When MgGeO3 (C2/c) is measured, the volume is 10.88 Å³/atom (293 K, diffraction). magnesium metagermanate (space group Cm, monoclinic) was studied in rigid-ion Morse (force field), where its average volume per atom equals 10.9 Å3/atom.
An isolated sheet of Hf<sub>3</sub>S<sub>4</sub>Se<sub>2</sub> (-0.75% in-plane biaxial strain) was studied in r²SCAN, where its CBM depth below vacuum equals 4.97 eV.
GeSi<sub>2</sub>N<sub>4</sub> (space group Cc, monoclinic) (-3% biaxial (001) strain at constant perpendicular cell length) was studied in MACE-MPA-0 (machine-learned potential), where its total energy per atom referenced to zero strain equals 33.89 meV per atom and its direction-averaged in-plane stress σ<sub>ip</sub> (positive for tension) equals -18.34 GPa.
Within rigid-ion Morse (force field), MgZnTi<sub>2</sub>O<sub>6</sub> (space group R3, rhombohedral) (under biaxial strain of +0.5% in the (0001) plane) is found to have an average volume per atom of 10.5 Å3/atom.
Within PET-OMAD-S (machine-learned potential), GeSi<sub>5</sub>C<sub>2</sub> (space group Pmm2, orthorhombic) (under biaxial strain of +1% in the (001) plane) is found to have a total energy per atom referenced to zero strain of 1.684 meV per atom and a direction-averaged in-plane stress σ<sub>ip</sub> (positive for tension) of 1.822 GPa.
Within GGA-PBEsol, HfGe3O8 (space group P2) is found to have an average volume per atom of 9.9 Å3/atom.
tantalum digermanide (space group I4/mmm, tetragonal) was studied in PET-OMat-S (machine-learned potential), where its softest optical mode frequency at q = 0 (negative if unstable) equals 144.8 cm-1.
Within r²SCAN, Na2TaNbO6 (space group Pmm2) (at 6 GPa) (remark: doubtful) is found to have a m<sub>e</sub>* of 0.43 m0.
TiNbSiGe (space group Pmm2, orthorhombic) was studied in RPBE, where its average DOS within approximately ±0.2 eV of the Fermi level equals 0.541 states/eV per atom.
In the lab, CdS (P63mc) shows a volume of 25.12 Å³/atom (diffraction). Within WC, greenockite (cadmium monosulfide) is found to have an average volume per atom of 24.6 Å3/atom.
Within WC, an isolated sheet of palladium diselenide is found to have a VBM depth below vacuum of 5.43 eV.
CdZnSSe (space group P3m1, trigonal) (under biaxial strain of -1% in the (0001) plane) was studied in GGA-PBE, where its total energy per atom referenced to zero strain equals 1.822 meV per atom and its direction-averaged in-plane stress σ<sub>ip</sub> (positive for tension) equals -1.034 GPa.
BaPtSi<sub>3</sub> (space group I4mm, tetragonal) (ε_[001] = -1%, uniaxial) was studied in GGA-PBEsol (remark: without LO-TO splitting), where its highest Γ-point phonon frequency equals 357 cm-1.
Within GGA-PBEsol, Rb<sub>2</sub>SCl<sub>3</sub>I<sub>3</sub> (space group R3m, rhombohedral) is found to have a computed minimum direct energy gap of 1.228 eV.
Within GFN1-xTB (tight binding), CuAu-ordered Ga<sub>2</sub>PAs (under biaxial strain of +0.5% in the (001) plane) is found to have an average volume per atom of 23.3 Å3/atom.
Within GGA-PBE, HfMoCo2Si2 (space group Pmc21) (-0.75% biaxial strain in the (001) plane) is found to have an average volume per atom of 13.3 Å3/atom.
In experiments on unstrained YB2 (P6/mmm), the volume is 11.98 Å³/atom (diffraction). AlB2-type yttrium diboride (ε_[1-100] = +0.75%, uniaxial) was studied in DFT-LDA, where its average volume per atom equals 11.6 Å3/atom.
In the lab, Sn (I4/mmm) shows a volume of 29.51 Å³/atom (diffraction). Within GGA-PBEsol, bct elemental tin (space group I4/mmm, tetragonal) is found to have an average volume per atom of 26.2 Å3/atom.
Within GGA-PBEsol, an isolated sheet of WSSe (uniaxial strain of +1.5% parallel to the shortest primitive vector, no Poisson relaxation) is found to have a computed energy gap of 1.73 eV.
NaCl-type hafnium(IV) carbide (under biaxial strain of +1.5% in the (110) plane) was studied in GGA-PBE, where its average volume per atom equals 12.9 Å3/atom.
TiTaW<sub>2</sub> (space group P-3m1, trigonal) (under uniaxial strain of +2% in the [11-20] direction, other dimensions fixed) was studied in LAK, where its average DOS within approximately ±0.4 eV of the Fermi level equals 0.985 states/eV per atom, its total energy per atom referenced to zero strain equals 6.105 meV per atom and its σ<sub>uniaxial</sub> (tensile > 0) equals 5.996 GPa.
Within SCAN, TiV3O8 (space group P2/m) is found to have a net magnetic moment μ of 0.25 μB/atom.
Within GGA-PBEsol, Cd<sub>6</sub>S<sub>5</sub>Se (space group P3m1, trigonal) is found to have a m<sub>h</sub>* (harmonic average over directions) of 0.348 m0, a G<sub>Hill</sub> of 16.87 GPa, an aggregate Young's modulus Y (VRH) of 46.23 GPa, a C11 of 83.27 GPa and a C12 of 50.64 GPa.
Experimentally, unstrained GeBi4Te7 (P-3m1) has a band gap of 0.21 eV (electrical resistivity). GeBi<sub>4</sub>Te<sub>7</sub> (space group P-3m1, trigonal) (under biaxial strain of -1% in the (0001) plane) was studied in DFT-LDA, where its computed minimum direct energy gap equals 0.385 eV.